{"compound": "AgCNS", "space_group": "P63mc", "method": "LDA", "volume [Å3/atom]": 20, "measured": "AgCNS (C2/c): volume = 18.00 Å³/atom (293 K, diffraction)"}
{"compound": "HfCoIrSi2", "space_group": "Cmme", "method": "GGA-PBEsol", "formation energy per atom [eV per atom]": -0.9}
{"compound": "AlCa2Sb", "space_group": "Amm2", "method": "GGA-PBEsol", "volume [Å3/atom]": 28}
{"compound": "AlGaInN3", "space_group": "P3m1", "system": "under uniaxial strain of +2.4% in the [0001] direction", "method": "GGA-PBEsol", "volume [Å3/atom]": 13}
{"compound": "anatase HfO2", "system": "at p = 9 GPa", "method": "HSE06@PBE", "calculated band gap Eg [eV]": 6.3, "measured": "HfO2 (phase not stated) at ambient pressure: band gap = 5.65 eV (indirect)"}
{"compound": "Pb2AlNbO6", "space_group": "P4/mmm", "method": "GGA-PBE", "calculated Eg^dir [eV]": 0.790}
{"compound": "AsBa2Li2P", "space_group": "Pmm2", "method": "PET-MAD-S 1.6 (machine-learned potential)", "volume [Å3/atom]": 26}
{"compound": "ordered Zn0.75Cd0.25F2", "space_group": "Pm-3m", "method": "GGA-PBE", "reciprocal of the direction-averaged inverse hole effective mass [m_e]": 2.352}
{"compound": "GaInO3", "space_group": "R3m", "method": "RPBE", "remark": "doubtful: it includes the strain energy of another functional's geometry", "formation energy per atom [eV per atom]": -1.1}
{"compound": "GeSiSn2Te8", "space_group": "Pmmm", "method": "r²SCAN", "formation energy per atom [eV per atom]": 0.2}
{"compound": "Ge7Si6Sn", "space_group": "R3", "system": "ε_biax = -1.6% in the (0001) plane", "method": "SCAN", "reciprocal of the direction-averaged inverse hole effective mass [m_e]": 0.157}
{"compound": "CHf2N3Ti2", "space_group": "R3m", "method": "LDA", "formation energy per atom [eV per atom]": -2.1}
{"compound": "Al5CuPt2", "space_group": "Pm", "method": "TPSS", "DOS within ~0.2 eV of EF [states/eV per atom]": 0.300}
{"compound": "BiScAl2O6", "space_group": "I-42m", "method": "GGA-PBEsol", "conduction-band effective mass [m_e]": 0.31}
{"compound": "CrMn2GaN", "space_group": "P4/mmm", "method": "LDA", "volume [Å3/atom]": 10}
{"compound": "ordered Zr0.5Ti0.5S2", "space_group": "I-4m2", "system": "ε_biax = +2% in the (110) plane", "method": "GGA-PBEsol", "remark": "doubtful", "DOS within ~0.2 eV of EF [states/eV per atom]": 0.093}
{"compound": "CuO", "space_group": "P4_2/mmc", "system": "under uniaxial strain of -2% in the [110] direction", "method": "AM05", "volume [Å3/atom]": 11, "measured": "unstrained CuO (C2/c): volume = 9.85 Å³/atom (diffraction)"}
{"compound": "PdSSe", "space_group": "P2_1/c", "system": "under uniaxial strain of -0.5% in the [001] direction", "method": "r²SCAN+rVV10", "remark": "doubtful: the gap is so narrow that the bands may be crossed or inverted", "calculated band gap Eg [eV]": 0.1, "measured": "unstrained PdSSe (PdS2 type): band gap = 0.65 eV"}
{"compound": "hollandite Ir4KO8", "space_group": "I4/m", "system": "+2% uniaxial deformation along [001], cell otherwise fixed", "method": "GGA-PBE", "uniaxial tensile stress (negative in compression) [GPa]": 7.667}
{"compound": "Ba2O6PbW", "space_group": "I4/m", "method": "revPBE", "calculated Eg^dir [eV]": 2.083}
{"compound": "BiI3", "system": "two-dimensional (2D) nanosheet", "method": "r²SCAN", "electron affinity [eV]": 3.9}
{"compound": "ordered Hf0.75Ti0.25N", "space_group": "R-3m", "system": "ε_biax = +1% in the (0001) plane", "method": "GGA-PBEsol", "volume [Å3/atom]": 11}
{"compound": "ScAlN2", "space_group": "P4/mmm", "method": "WC", "calculated band gap Eg [eV]": 0.6}
{"compound": "NbSi4TiW2", "space_group": "Pmm2", "method": "rVV10", "remark": "doubtful: it includes the strain energy of another functional's geometry", "formation energy per atom [eV per atom]": -0.1}